Computed values

Ta3Fe (space group Fm-3m), V substituting for Ta (next to 4 Fe and 4 Ta), 1 in 24
functional: PBEsol
a-axis length: 6.272 angstrom
mean distance between the dopant and its 8 nearest neighbours: 2.684 angstrom
relative change in mean atomic volume: -0.826 %

Sc5InN6 (space group C2/m, #12)
functional: PBE
a-axis length: 16.65 angstrom
unit-cell edge length b: 3.219 angstrom
cell length c: 5.565 angstrom
density: 4.997 g cm⁻³
nearest-neighbor distance averaged over all atoms: 2.240 angstrom
lattice angle β of the conventional cell: 109.3 deg

LiPF6 (space group R-3, #148), As substitutional on P, ε_biaxial = +3%, strain plane (0001) in the ordered-cell basis, doping level 1/4
functional: PBE
a-axis length: 5.219 angstrom
cell length c: 12.77 angstrom
mean distance between the dopant and its 6 nearest neighbours: 1.770 angstrom
relative change in mean atomic volume: 1.293 %

In2Ga4P5As (space group Pm), Ge substituting for P (site 4 of 5), 10% Ge
functional: PBEsol
a-axis length: 6.931 angstrom
unit-cell edge length b: 3.952 angstrom
cell length c: 9.822 angstrom
mean distance between the dopant and its 4 nearest neighbours: 2.435 angstrom
relative change in mean atomic volume: 1.056 %

wurtzite HgS (space group P63mc), Ga substituting for Hg, 1 in 18
functional: PBE
a-axis length: 4.227 angstrom
cell length c: 6.926 angstrom
mean distance between the dopant and its 4 nearest neighbours: 2.355 angstrom
relative change in mean atomic volume: -0.489 %

In2AlN3 (space group P3m1, #156)
functional: r2SCAN
a-axis length: 3.381 angstrom
cell length c: 8.387 angstrom

hP12-WB2 (space group P63/mmc, #194), C substitutional on B (site 2 of 3), C doping level: 12.5%
functional: r2SCAN
a-axis length: 2.929 angstrom
cell length c: 14.81 angstrom
mean distance between the dopant and its 3 nearest neighbours: 1.691 angstrom
relative change in mean atomic volume: 0.165 %

LiMgH3 (space group R3c, #161)
functional: PBE
a-axis length: 4.957 angstrom
cell length c: 13.32 angstrom

Mg18Te17S (space group R3m, #160)
functional: r2SCAN
a-axis length: 13.62 angstrom
cell length c: 22.18 angstrom

ordered CsBr0.5I0.5 (space group P4/mmm, #123)
functional: r2SCAN
a-axis length: 4.468 angstrom
cell length c: 8.956 angstrom
density: 4.390 g cm⁻³
nearest-neighbor distance averaged over all atoms: 3.838 angstrom
minimum interatomic distance: 3.802 angstrom

CoPt2Ni (space group Cmmm, #65), Fe substitutional on Co, Fe doping level: 25%
functional: PBEsol
a-axis length: 5.350 angstrom
unit-cell edge length b: 14.50 angstrom
cell length c: 2.675 angstrom
mean distance between the dopant and its 12 nearest neighbours: 2.642 angstrom
relative change in mean atomic volume: 0.510 %

Cd2Hg2SeTe3 (space group P3m1)
functional: PBEsol
a-axis length: 4.522 angstrom
cell length c: 14.82 angstrom

ordered In0.5Ga0.5As0.5Sb0.5 (space group R3m, #160)
functional: PBE
a-axis length: 4.387 angstrom
cell length c: 21.47 angstrom
density: 5.306 g cm⁻³
nearest-neighbor distance averaged over all atoms: 2.590 angstrom
minimum interatomic distance: 2.492 angstrom

TaGeSi (space group P3212, #153), Sn substitutional on Ta, 1 in every 9 substituted
functional: PBE
a-axis length: 4.930 angstrom
cell length c: 6.831 angstrom
mean distance between the dopant and its 10 nearest neighbours: 2.898 angstrom
relative change in mean atomic volume: 3.124 %

HfZrTiSe6 (space group Cm)
functional: PBE+D3(BJ)
a-axis length: 18.97 angstrom
unit-cell edge length b: 3.651 angstrom
cell length c: 5.973 angstrom
density: 6.355 g cm⁻³
nearest-neighbor distance averaged over all atoms: 2.609 angstrom
lattice angle β of the conventional cell: 90.09 deg

Ge3Si5 (space group P1), Ga substituting for Ge (site 1 of 3), 1 in 12
functional: PBE
a-axis length: 3.952 angstrom
unit-cell edge length b: 6.831 angstrom
cell length c: 6.816 angstrom
mean distance between the dopant and its 4 nearest neighbours: 2.436 angstrom
relative change in mean atomic volume: 0.174 %

ordered In0.75Al0.25N (space group P3m1, #156), Ti substitutional on In (site 1 of 3), 1 in every 12 substituted
functional: PBEsol
a-axis length: 3.414 angstrom
cell length c: 11.15 angstrom
mean distance between the dopant and its 4 nearest neighbours: 1.944 angstrom
relative change in mean atomic volume: -0.936 %

LiBSiO4 (space group I-4, #82), Ni substitutional on B, 1 in every 5 substituted
functional: r2SCAN
a-axis length: 4.421 angstrom
cell length c: 7.066 angstrom
mean distance between the dopant and its 4 nearest neighbours: 1.809 angstrom
relative change in mean atomic volume: 4.891 %

Ba4Nb2O9 (space group P63/m, #176)
functional: PBEsol
a-axis length: 6.048 angstrom
cell length c: 16.49 angstrom

Co (space group Fm-3m)
functional: PBEsol
a-axis length: 3.466 angstrom
density: 9.399 g cm⁻³
nearest-neighbor distance averaged over all atoms: 2.451 angstrom
minimum interatomic distance: 2.451 angstrom
measured: a = 3.548 Å (α, fcc, phase not stable at room temperature, measurement temperature unclear), density 8.7 g/cm³ (α, fcc, high-temperature phase)

La4BiSb3 (space group Pm-3m, #221), Te substitutional on Bi, 1 in every 4 substituted
functional: PBE
a-axis length: 6.566 angstrom
mean distance between the dopant and its 6 nearest neighbours: 3.297 angstrom
relative change in mean atomic volume: -0.271 %

cubic Laves phase NbCr2
functional: PBE
a-axis length: 6.943 angstrom
measured: a = 6.99 Å

Mg2Cd2Se3Te (space group P3m1)
functional: PBE
a-axis length: 4.405 angstrom
cell length c: 14.31 angstrom

W2CuAl5 (space group P4/mmm, #123), Ge substitutional on Al (next to 6 Al, 2 Cu and 4 W), 1 in every 20 substituted
functional: PBEsol
a-axis length: 3.758 angstrom
cell length c: 8.166 angstrom
mean distance between the dopant and its 12 nearest neighbours: 2.754 angstrom
relative change in mean atomic volume: -0.019 %

FeSe (space group P4/nmm, #129), Cl substitutional on Se, Cl doping level: 25%
functional: rev-vdW-DF2
remark: doubtful: the cells may be in different spin or electronic states, so their differences needn't come from the stated change
a-axis length: 3.521 angstrom
cell length c: 5.776 angstrom
mean distance between the dopant and its 4 nearest neighbours: 2.410 angstrom
relative change in mean atomic volume: -1.350 %

GaAlO3 (space group Cm, #8)
functional: PBE
a-axis length: 12.22 angstrom
unit-cell edge length b: 3.011 angstrom
cell length c: 5.772 angstrom

ordered ZnS0.6Se0.4 (space group R3m, #160)
functional: PBE
a-axis length: 3.930 angstrom
cell length c: 48.27 angstrom
density: 4.483 g cm⁻³
nearest-neighbor distance averaged over all atoms: 2.380 angstrom
minimum interatomic distance: 2.352 angstrom

Ru2FeSn (space group Fm-3m)
functional: PBEsol
a-axis length: 6.148 angstrom
density: 10.77 g cm⁻³
nearest-neighbor distance averaged over all atoms: 2.662 angstrom
minimum interatomic distance: 2.662 angstrom
measured: a = 6.2 Å (Heusler, 298 K)

FeRu3 (space group P63/mmc, #194)
functional: PBEsol
a-axis length: 5.274 angstrom
cell length c: 4.149 angstrom
density: 11.93 g cm⁻³
nearest-neighbor distance averaged over all atoms: 2.555 angstrom
minimum interatomic distance: 2.555 angstrom

NbWS3Se (space group P3m1, #156)
functional: PBE+D3(BJ)
a-axis length: 3.253 angstrom
cell length c: 12.21 angstrom

ordered Zr0.5Ti0.5N (space group R-3m, #166)
functional: PBEsol
a-axis length: 3.103 angstrom
cell length c: 30.35 angstrom

HgZn2Te3 (space group P3m1, #156)
functional: PBEsol
a-axis length: 4.393 angstrom
cell length c: 10.80 angstrom
density: 6.571 g cm⁻³
nearest-neighbor distance averaged over all atoms: 2.658 angstrom
minimum interatomic distance: 2.620 angstrom